Within PET-MAD-S 1.6 (machine-learned potential), HfTiB2 (Pmc21) (+2% uniaxial strain along [100]) is found to have a ΔE vs. the undeformed cell of 5.778 meV/atom and a uniaxial stress (tension positive) of 7.796 GPa.
Within SevenNet-l3i5 (machine-learned potential), In4O4TeSe (Cmmm) is found to have a bulk modulus B of 75 GPa.
Ni2Co2RuSi10 (R-3m) was studied in SevenNet-0 (machine-learned potential), where its single-crystal elastic constant C44 equals 21.76 GPa.
Within DFT-LDA, tetragonal bismuth(III) oxybromide (+1.6% biaxial strain in the (001) plane) is found to have a theoretical min. direct gap of 2.040 eV. Experiment gives unstrained BiOBr (P4/nmm) a smallest direct gap of 3.0 eV (293 K, optical absorption).
Al4In2N5Sb (P3m1) (at 3 GPa) was studied in rev-vdW-DF2, where its change in cell volume equals -3.039 %.
AgMnTi2F11 (C2/m) was studied in PBE+U, where its unit-cell edge length a equals 9.211 angstrom, its b-axis lattice constant equals 6.818 angstrom, its lattice parameter c equals 7.531 angstrom and its cell angle beta (conventional cell) equals 116.0 °.
CoCu3 (Cmmm) was studied in SevenNet-l3i5 (machine-learned potential), where its E_form equals 0.07 eV/atom.
Al3AsSb2 (P3m1) was studied in PET-OMat-S (machine-learned potential), where its E_form equals -0.22 eV/atom.
Within PW91, CsCl-type ruthenium monosilicide (Pm-3m) (remark: without LO-TO splitting) is found to have an ω_max(Γ) of 210 cm⁻¹.
Within DFT-LDA, cubic rubidium trifluorocadmate (Pm-3m) is found to have a volume per atom of 16.2 Å3/atom.
Zr2NbO6 (Immm) (-1.6% biaxial strain in the (001) plane) was studied in DFT (PBE), where its volume per atom equals 10.7 Å3/atom.
Within DFT (PBEsol), Mn2LaNaO6 (P4/mmm) (-0.8% uniaxial strain along [110]) (remark: not the ground state) is found to have a net magnetic moment μ of 0.60 μB per atom.
ZnBe3O4 (Amm2) (+0.75% uniaxial strain along [010]) was studied in GW (G0W0@PBE), where its theoretical band-gap energy equals 5.89 eV.
Within DFT (PBEsol), ScCu2InO4 (C2/m) (+3.6% biaxial strain in the (100) plane, other dimensions held) is found to have a mean in-plane stress (negative in compression) of 8.173 GPa.
GaIn2Se3 (C2/m) was studied in PET-OMat-S+D3(BJ) (machine-learned potential), where its E_form equals -0.48 eV/atom.
Within PBE+U, Rb4MnO3 (P-1) is found to have an E_form of -1.43 eV/atom.
zinc-blende aluminium arsenide (at 2 GPa) was studied in GW (G0W0@LDA), where its theoretical band-gap energy equals 1.90 eV. When AlAs (F-43m) at ambient pressure is measured, the band gap is 2.16 eV (298 K).
Within DFT-LDA, Ni4Pt2FeCo (Pmmm) (-0.8% biaxial strain in the (001) plane) is found to have a volume per atom of 11.4 Å3/atom.
W4SeTe7 (Pm) (+3% biaxial strain in the (001) plane) was studied in r2SCAN+D3(BJ), where its density of states within about 0.4 eV of the Fermi energy equals 0.282 states/eV per atom, its ΔE vs. the undeformed cell equals 23.06 meV/atom and its mean in-plane stress (negative in compression) equals 4.622 GPa.
Within DFT (PBEsol), a two-dimensional structure of Cd2SSe (remark: without LO-TO splitting) is found to have an ω_max(Γ) of 231 cm⁻¹.
Within DFT (PBEsol), Ba2LiScO4 (P4/mmm) (-0.5% biaxial strain in the (001) plane) is found to have a conduction-band effective mass of 0.51 m0.
NbVO4 (Cmmm) (-1% biaxial strain in the (100) plane) was studied in PET-OMat-S (machine-learned potential), where its ΔE vs. the undeformed cell equals 3.400 meV/atom and its mean in-plane stress (negative in compression) equals -4.877 GPa.
Within PBE0@PBE, Al2NaKTe4 (I422) (-3% uniaxial strain along [001]) is found to have a theoretical band-gap energy of 2.69 eV.
Within DFT (PBE), sodium metathioborate (R3m) is found to have a volume per atom of 18.1 Å3/atom. In the lab, NaBS2 (R-3c) shows a volume of 20.65 Å³/atom (diffraction).